Simulation summary

We ran HSE03 on GeHfO4 (P321) and found that its theoretical bandgap is 5.43 eV.
When LiCuIn2Se4 (I-4) ((001) biaxial strain, ε = -2.4%) is calculated with HSE06, the theoretical bandgap is 1.34 eV. Experiment gives unstrained LiCuIn2Se4 (alloy, I-42d) a band gap of 1.5 eV.
We ran GW (G0W0@PBE) on WO3 (Pm-3m) (+1.5% (110) biaxial strain, out-of-plane dimension fixed) and found that its theoretical bandgap is 0.83 eV. When WO3 (P21/c) is measured, the band gap is 2.8 eV (n-type).
When B1 LiCl ((111) biaxial strain, ε = +3%) is calculated with PBE, the theoretical bandgap is 6.13 eV. Measurements on unstrained LiCl (rock-salt, Fm-3m) find a band gap of 9.5 eV (approximate).
When ordered Ge0.75Si0.25O2 (C2) ((010) biaxial strain, ε = +0.8%) is calculated with HSE06@PBE, the theoretical bandgap is 5.49 eV.
We ran GW (G0W0@PBE) on half-Heusler TaFeSb ((001) biaxial strain, ε = -1%) and found that its theoretical bandgap is 0.54 eV. As measured, unstrained TaFeSb (F-43m) has a band gap of 0.53 eV (room-temperature FTIR reflectance).
We ran HSE06@PBE on SnGeSi2O8 (P1) (+1.6% uniaxial strain along [001]) and found that its theoretical bandgap is 4.75 eV.
We ran revPBE on AlN (uniaxial [0001] strain of -1.6%) and found that its theoretical bandgap is 4.00 eV. In experiments on unstrained AlN (wurtzite, P63mc), the band gap is 6.2 eV (298 K).
We ran HSE06@PBE on MoSeTe (P-6m2) ([11-20], [1-100] shear strain component = +5.4%) and found that its theoretical bandgap is 0.74 eV.
We ran rSCAN on IrSi (P213) and found that its theoretical bandgap is 0.00 eV.
We ran r2SCAN on YPt2CdP (P4/nmm) and found that its theoretical bandgap is 0.00 eV.
When CsRbZrF6 (P-3m1) is calculated with HSE06@PBE, the theoretical bandgap is 9.53 eV.
We ran PBE0@PBE on GeSi2N4 (P21/m) and found that its theoretical bandgap is 5.73 eV.
When Au2NaClBr2 (P3m1) (at p = 0.5 GPa) is calculated with HSE03, the theoretical bandgap is 0.84 eV.
We ran GW (G0W0@LDA) on ordered Ge0.5Si0.5O2 (Cmmm) and found that its theoretical bandgap is 5.50 eV.
We ran GW (G0W0@PBE) on rock-salt SrS (Fm-3m) (at p = 3 GPa) and found that its theoretical bandgap is 3.94 eV. In the lab, SrS (rock salt, Fm-3m) at ambient pressure shows a band gap of 4.3 eV (indirect).